DFT results

At the DFT-HSE06 level, Nb3O7F [Cmmm] shows a computed band gap of 2.98 eV.

At the DFT-r2SCAN level, the (112) surface of La4Ru [I41/amd] shows a work function of 2.48 eV.

According to r2SCAN+U, triclinic copper scandium titanium oxide CuScTi11O24 [P-1, #2] has a volume of 11.5 Å³/atom.

According to r2SCAN+rVV10, La4Cu2Ga2Si2BrF [R3m] has a volume of 22.9 Å³/atom.

At the r2SCAN+U level, hexagonal barium nickel iridium oxide Ba2NiIrO6 [P-6m2, #187] shows a computed band gap of 0.29 eV.

According to r2SCAN+U, rhombohedral aluminum vanadium oxide Al3VO6 [R-3, #148] (remark: the magnetic order is undecided) has a largest atomic moment of 1.47 μB and a magnetisation of 0.00 T.

According to r2SCAN+rVV10, monoclinic IrOsSbTeSeS [Pc, #7] has a net moment of 0.00 μB/atom.

According to DFT-r2SCAN, a (211)-oriented beta′-CuZn surface has a work function of 4.45 eV.

According to r2SCAN+rVV10, monoclinic sodium lead chloride Na2Pb5Cl12 [C2/m, #12] has a computed band gap of 3.29 eV.

According to DFT-HSE06, rhombohedral ordered SrTe0.5S0.5 [R-3m, #166] has a computed least direct gap of 3.10 eV and a computed band gap with spin-orbit coupling of 2.15 eV.

According to r2SCAN+D4, UO2(SeO4) [P21/c] has a net moment of 0.00 μB/atom.

According to DFT-HSE06, Ca4SbAs [I4mm] has a computed least direct gap of 0.77 eV and a computed band gap with spin-orbit coupling of 0.60 eV.

At the r2SCAN+rVV10 level, orthorhombic SO2 [Aea2, #41] shows a net moment of 0.00 μB/atom.

According to r2SCAN+rVV10, monoclinic barium hafnium sulfide Ba7Hf8S23 [Pc, #7] has a density of 5.57 g/cm³, an energy above competing phases of 46 meV/atom, a cohesive energy of 5.77 eV/atom and a states at Fermi level of 0.16 per eV per atom.

According to DFT-r2SCAN, monoclinic SrCa2B12O21 [Pm, #6] has a shear modulus of 126 GPa and a Young's modulus of 296 GPa.

According to r2SCAN+rVV10, the (100) surface of In7AlAs8 [F-43m] has a surface energy of 0.88 J/m2.

According to band alignment (HSE06, as a correction to r2SCAN+rVV10), the (001) surface of TaNbS6 [P-1] (against: TiO2) has a barrier for electrons from rutile TiO2 by HSE06 at the most stable face of 0.69 eV, a barrier for holes from rutile TiO2 by HSE06 of -3.06 eV and a limiting barrier from rutile TiO2 by HSE06 of -3.06 eV.

At the DFT-r2SCAN level, orthorhombic USeS [Pnma, #62] shows an energy of formation of -1.73 eV/atom.

At the r2SCAN+rVV10 level, a H interstitial defect in zinc-blende CdTe [F-43m, #216] shows a binding energy of one added H atom of -2.19 eV and a change of the cell's net moment with one H atom added of 0.00 μB.

At the DFT-r2SCAN level, BaPdO2 [Pnma] shows a computed band gap of 1.89 eV.

At the DFT-HSE06 level, orthorhombic cadmium indium bromide CdInBr3 [Pnma, #62] shows a computed least direct gap of 1.92 eV and a computed band gap with spin-orbit coupling of 1.82 eV.

At the DFT-HSE06 level, monoclinic Ga5IrSi3O15 [P21/m, #11] (carriers: both) shows a least vertical distance from the electrons' band to the next, near its edge, in HSE06, up to 5 eV of 0.84 eV, a hole mass in HSE06, in the lightest direction of 1.76 mₑ, an assured density-of-states mass of the holes in HSE06 of 6.27 mₑ, a complexity factor of the holes in HSE06 of 2.1, an assured complexity factor of the holes in HSE06 of 1.6 and a least vertical distance from the holes' band to the next, near its edge, in HSE06 of 0.47 eV.

At the DFT-PBEsol level, hexagonal hafnium titanium carbide HfTiC [P63/mmc, #194] shows a density of 9.29 g/cm³, an energy above competing phases of 128 meV/atom and a states at Fermi level of 0.56 per eV per atom.

Experiment gives Cu3AsS4 (I-42m) a band gap of 1.2 eV and a density of 4.38 g/cm³ (luzonite). At the DFT-HSE06 level, tetragonal Cu3AsS4 [I-42m, #121] shows a computed least direct gap of 1.26 eV, a computed band gap with spin-orbit coupling of 1.17 eV, a density of 4.43 g/cm³ and an energy above competing phases of -31 meV/atom.